crystal  symmetry  system  method  remark  result  experiment
GaRh7  No. 225  -  mBEEF  -  average volume per atom 13 Å³ per atom  -
silicon tetraiodide  No. 121  -  rVV10  -  lowest ω_opt(Γ) (< 0 if imaginary) 34.75 1/cm  -
CLiSc  No. 216  -  LDA  -  CBM effective mass 0.79 m0  -
AlB2-type zirconium diboride  -  -  PBEsol  -  average volume per atom 10 Å³ per atom  volume 10.18 Å³/atom (diffraction)
InSTl  No. 63  -  PBEsol  -  lowest ω_opt(Γ) (< 0 if imaginary) 30.88 1/cm  -
antiperovskite Ca3OPb  No. 221  -  SG4  -  computed band gap 0.0 eV  -
Ge5SSe2Te2  No. 160  -  PBEsol  -  lowest ω_opt(Γ) (< 0 if imaginary) 43.05 1/cm  -
AsO10SbTa2  No. 81  -  LDA  doubtful: it includes the strain energy of another functional's geometry  formation energy from the elements -2.3 eV/atom  -
6H-SiC  P63mc  +2.4% biaxial strain in the (0001) plane, other dimensions held  evGW0@PBEsol  -  computed band gap 2.8 eV  unstrained SiC (6H, P63mc): band gap 3.0 eV (300 K)
KLaRbTe4Y  No. 10  -  PBEsol  -  polycrystalline longitudinal sound velocity 3.209 km/s; polycrystalline shear wave velocity 1.828 km/s; Θ_D (elastic) 181.5 K  -
silver(III) oxide  No. 43  -  PET-OMAD-S (machine-learned potential)  -  average volume per atom 12 Å³ per atom  volume 12.36 Å³/atom (diffraction)
CsGaSe2  No. 15  at a pressure of 1 GPa  HSE06  -  computed E_g (direct) 3.700 eV  -
WC-type zirconium monotelluride  -  -  r2SCAN  -  average volume per atom 24 Å³ per atom  volume 23.68 Å³/atom (diffraction)
CaCl3Cs2I  No. 71  -  HSE06  doubtful: it includes the strain energy of another functional's geometry  enthalpy of mixing ΔH_mix from the I4/mmm end members Cs2CaI4 and Cs2CaCl4 54.48 meV/atom  -
CuAuZnSiSe4  I-4  -  r2SCAN+SOC  doubtful: it includes the strain energy of another functional's geometry  formation energy from the elements -0.4 eV/atom  -
InLaTe2  No. 160  -  PET-MAD-S 1.6 (machine-learned potential)  -  VRH shear modulus G 12.51 GPa; Hill Young's modulus E_H 32.13 GPa; c11 42.96 GPa; c12 15.11 GPa; c13 16.80 GPa; c33 40.54 GPa  -
Pd5AuIn2  I4/mmm  -  r2SCAN+SOC  doubtful: the average over energy may be far from the value at the Fermi level itself, and can even change the other way  DOS within ~0.2 eV of E_F 0.430 states/eV per atom  -
AsPRh2Zr2  No. 115  -  LDA  doubtful  CBM effective mass 0.38 m0  -
I3KRb2  No. 164  -  r2SCAN  -  formation energy from the elements -1.8 eV/atom  -
F2K3N4Rb  No. 8  at a pressure of 5 GPa  r2SCAN  without LO-TO splitting  highest Γ-point phonon frequency 1961 1/cm  -
AlAs5Ga2La2  No. 119  constrained to the In2Ga2AlAs5 lattice  r2SCAN  doubtful: the gap is so narrow that the bands may be crossed or inverted  computed band gap 0.1 eV  -
CrFeSe2  P-4m2  -  rVV10  not the ground state  average volume per atom 19 Å³ per atom  -
LiHfIrGe  F-43m  -  HSE06  -  computed band gap 1.9 eV  -
Au2BiGe2Sb  No. 6  +0.5% uniaxial deformation along [001]  r2SCAN  -  average volume per atom 23 Å³ per atom  -
Hf2CuH2  I4/mmm  on the lattice of Hf2PdH2  r2SCAN+SOC  -  computed band gap 0.0 eV  -
hcp palladium  -  -  PBEsol  -  mass density 12.10 g cm⁻³; average distance from each atom to its closest neighbor 2.719 Å; a-axis length 2.719 Å; lattice parameter c 4.562 Å; average of the 12 shortest interatomic distances from the Pd site 2.744 Å  Pd (cubic, Fm-3m): density 12 g/cm³ (293 K)
V3Re5  P4/mmm  -  r2SCAN+rVV10+SOC  -  DOS within ~0.2 eV of E_F 0.707 states/eV per atom  -
AgSc2Zr2  No. 139  -  MACE-MPA-0 (machine-learned potential)  -  c44 47.15 GPa; ν_H 0.297; polycrystalline longitudinal sound velocity 4.472 km/s; polycrystalline shear wave velocity 2.402 km/s; Θ_D (elastic) 284.0 K  -
Cd4Hg4S7Se  P3m1  -  PBEsol  without LO-TO splitting  highest Γ-point phonon frequency 288 1/cm  -
BaO8P2Si  No. 12  at a pressure of 1.5 GPa  r2SCAN  -  static dielectric constant ε_0 8  -
Ag2ZnSnS4  I-42m  -  HSE06  -  computed band gap 1.4 eV  -
MgPt2Al  P4/mmm  -  BEEF-vdW  doubtful  mean magnitude of the group velocity on the Fermi surface 6.946 10⁵ m/s  -